Computed values

Task: estimate the GGA-PBEsol result for ordered Ta1.6Nb0.4B in C2/m, No. 12.
Answer: theoretical density 13.09 g/cc, average nearest-neighbor distance ⟨d_NN⟩ 2.235 Å, lattice parameter a 19.19 Å, cell parameter along the b axis 3.147 Å, length of lattice vector c 7.377 Å and conventional-cell β 106.0 °

Task: estimate the HSE result for ScAgS2 in R3m.
Answer: calculated electronic band gap 2.11 eV

Task: estimate the GGA-PBEsol result for ordered Sn0.5Ge0.5O2 in Cmmm, No. 65 (uniaxial ε_[001] = +3%, ε_⊥ = 0).
Answer: strain energy per atom 12.39 meV atom⁻¹ and longitudinal stress in uniaxial tension (+) or compression (−) 12.19 GPa

Task: estimate the GGA-PBEsol result for WSiC2 in P3m1, No. 156 (remark: doubtful: it includes the strain energy of another functional's geometry).
Answer: E_form 0.24 eV per atom

Q: What does PW91 give for Ni3Pd3CoMn in P-4m2, No. 115 ((100) biaxial strain, ε = +3%)?
A: The DOS near E_F (about ±0.2 eV) is 1.048 states/eV per atom, the near-E_F spin polarization is -62.03 % and the maximum local spin moment is 3.535 μB.

Q: What does SCAN give for Na4Br3Cl in Pm-3m (+1% biaxial strain in the (001) plane)?
A: The hole conductivity effective mass (directional harmonic mean) is 1.085 m0, the strain energy per atom is 0.114 meV atom⁻¹ and the average in-plane stress (tensile positive) is 0.337 GPa.

In experiments on ZnS (P63mc), the volume is 19.81 Å³/atom (diffraction).
Q: What does MACE-MPA-0 (machine-learned potential) give for wurtzite ZnS in P6_3mc, No. 186?
A: The volume per atom is 20.3 Å³ per atom.

Task: estimate the r²SCAN result for BaCaCr4O8 in Cmc21.
Answer: net magnetization 0.00 Bohr magnetons per atom

Q: What does GGA-PBE give for ZnSiAs2 in P3m1, No. 156?
A: The volume per atom is 22.8 Å³ per atom.

Task: estimate the EAM (force field) result for CoPtNi2Al4 in I4/mmm (-1% biaxial strain in the (001) plane).
Answer: strain energy per atom 0.090 meV atom⁻¹ and average in-plane stress (tensile positive) -0.110 GPa

Task: estimate the GGA-PBE result for HoFe4Ge2 in P42/mnm (remark: 4f levels left out).
Answer: calculated band gap on the k-point mesh, which may exceed the true gap (0 if below 0.1 eV) 0.00 eV

Experiment gives unstrained Ga2HgSe4 (I-4) a band gap of 1.95 eV (300 K, unpolarized, optical absorption).
Task: estimate the r²SCAN result for defect chalcopyrite Ga2HgSe4 ((001) biaxial strain, ε = -1%).
Answer: calculated electronic band gap 1.40 eV

Q: What does r²SCAN give for WHfN2 in P-3m1, No. 164 (remark: doubtful)?
A: The mean carrier speed at the Fermi energy is 3.989 10⁵ m/s.

Experiment gives MgZnO2 (alloy, P63mc) a band gap of 4.5 eV (film).
Task: estimate the HSE06@PBE result for MgZnO2 in P-6m2 (-0.5% biaxial strain in the (10-10) plane).
Answer: calculated electronic band gap 3.00 eV

Q: What does GGA-PBE give for alpha-WO3 in P4/nmm, No. 129?
A: The softest optical mode frequency at q = 0 (negative if unstable) is -161.9 1/cm.

Q: What does DFT-LDA give for PtCo2Si6 in P-3m1, No. 164?
A: The DOS near E_F (about ±0.2 eV) is 0.248 states/eV per atom.

Q: What does PET-OMat-S (machine-learned potential) give for ZnMnSe2 in P-3m1, No. 164?
A: The volume per atom is 19.9 Å³ per atom.

Q: What does rev-vdW-DF2 give for Cr3WO12 in Pm, No. 6 ((001) biaxial strain, ε = +2.4%)?
A: The volume per atom is 12.2 Å³ per atom.

Task: estimate the GGA-PBE result for NbScBa2O6 in P4/mmm, No. 123.
Answer: theoretical density 5.858 g/cc, average nearest-neighbor distance ⟨d_NN⟩ 2.190 Å, lattice parameter a 4.146 Å, length of lattice vector c 8.386 Å and average distance from the Sc site to its 6 nearest neighbors 2.129 Å

Experimentally, WS2 (single layer, P63/mmc) has a hole mass of 0.39 m_e (monolayer, film, 300 K, parabolic fit of ARPES bands).
Q: What does DFT-LDA give for WS2 in P6_3/mmc, No. 194 (+0.75% [1-100] uniaxial strain)?
A: The hole conductivity effective mass (directional harmonic mean) is 0.617 m0.

Task: estimate the MACE-MPA-0 (machine-learned potential) result for ordered Nb0.5Ta0.5 in Pm-3m, No. 221.
Answer: B_0 174 GPa

Task: estimate the HSE result for ordered Ga0.5Al0.5As in Pmn2_1, No. 31.
Answer: calculated electronic band gap 1.74 eV

Task: estimate the PET-OMat-S (machine-learned potential) result for Ga2Co3Mn3N2 in Pmmm, No. 47 ((100) biaxial strain, ε = -3%).
Answer: strain energy per atom 23.20 meV atom⁻¹ and average in-plane stress (tensile positive) -12.56 GPa

Q: What does PBE0 give for LuYCl6 in C2, No. 5 (+1% [100] uniaxial strain)?
A: The calculated electronic band gap is 6.82 eV.

Task: estimate the PET-OMAD-S (machine-learned potential) result for AuYLiP2 in Pmmm, No. 47.
Answer: softest optical mode frequency at q = 0 (negative if unstable) 77.06 1/cm

Task: estimate the PBE+D3 result for ordered Sn0.75Ge0.25S2 in P2/m, No. 10 (fixed Sn3GeSe8 cell).
Answer: average electron effective mass 0.24 m0

Task: estimate the GGA-PBE result for TaSnSe4 in P-3m1 (remark: doubtful: it includes the strain energy of another functional's geometry).
Answer: E_form -0.49 eV per atom

Task: estimate the GGA-PBEsol result for HfCoNiSi2 in I-4m2 (+3.6% biaxial strain in the (110) plane).
Answer: DOS near E_F (about ±0.2 eV) 0.692 states/eV per atom, near-E_F spin polarization -1.14 %, maximum local spin moment 0.248 μB, strain energy per atom 36.22 meV atom⁻¹ and average in-plane stress (tensile positive) 11.90 GPa

Task: estimate the GGA-PBEsol result for MoSb2 in Pnnm, No. 58 (+1.6% (001) biaxial strain, out-of-plane dimension fixed).
Answer: DOS near E_F (about ±0.2 eV) 0.919 states/eV per atom, strain energy per atom 9.011 meV atom⁻¹ and average in-plane stress (tensile positive) 4.020 GPa

Task: estimate the HSE06@PBE result for Sn3Sr2BaO9 in P-3m1, No. 164.
Answer: calculated electronic band gap 2.96 eV

Q: What does PW91 give for Sc2S2Se in I-4m2, No. 119 (pressure: 6 GPa)?
A: The volume per atom is 22.5 Å³ per atom.

Q: What does WC give for Al2Sc2YN5 in R-3m, No. 166?
A: The hole conductivity effective mass (directional harmonic mean) is 0.442 m0.